Computed values

compound & symmetry & case & method & remark & result & expt. \\
\hline
Mg3Cd5 & P3m1 & - & DFT-PBE & - & density of states within about 0.2 eV of the Fermi level 0.343 states/eV per atom & - \\
α-gallium & - & under biaxial strain of -3.6% in the (001) plane, other dimensions fixed & SevenNet-0 (machine-learned potential) & doubtful: it relaxed to a cell whose proportions differ from the given one's by over 8%; without LO-TO splitting & highest zone-center phonon frequency 207 cm-1 & unstrained Ga (Cmce): highest zone-centre phonon 246 cm⁻¹ (Raman scattering) \\
iron carbide (Fe3C) & Pnma & -1.5% (100) biaxial strain & MACE-MPA-0 (machine-learned potential) & - & volume 9.3 Å³/atom & unstrained Fe3C (Pnma): volume 9.66 Å³/atom (60 K, diffraction) \\
L12 La3In & - & - & MACE-MPA-0 (machine-learned potential) & - & lowest optical phonon at the zone centre (negative if imaginary) 40.30 cm⁻¹ & - \\
LiWRu2 intermetallic & Fm-3m & - & MACE-MPA-0 (machine-learned potential) & - & longitudinal speed of sound in a polycrystal 5.563 km/s; transverse speed of sound in a polycrystal 2.841 km/s; elastic Debye temperature 395.1 K & - \\
ZrO2 & P42/nmc & - & PBE0 & - & computed band gap 6.49 eV & band gap 5.8 eV (tetragonal) \\
Hf2Zr2Se4Te3S & - & two-dimensional structure, uniaxial strain εxx = +1%, x ∥ shortest lattice vector & DFT-HSE06 & doubtful: the step to a band edge, which was taken from another method's bands, may not hold here & computed band gap 0.16 eV & - \\
AlBP2 & P-3m1 & constrained to the AlBAs2 lattice & DFT-PBEsol & - & density of states within about 0.2 eV of the Fermi level 0.338 states/eV per atom & - \\
Ga2Al2PAs3 & P-4m2 & under biaxial strain of +1% in the (001) plane, other dimensions fixed & DFT-r2SCAN & - & computed smallest direct gap 1.567 eV & - \\
hcp Co & P63/mmc & - & SevenNet-0 (machine-learned potential) & - & volume 10.8 Å³/atom & volume 11.07 Å³/atom (diffraction) \\
Pb5HfCr4O15 & Cmm2 & - & PBE+U & - & formation energy -1.99 eV/atom & - \\
Sn3MgO4 & - & sheet & DFT-HSE06 & - & computed smallest direct gap 3.554 eV & - \\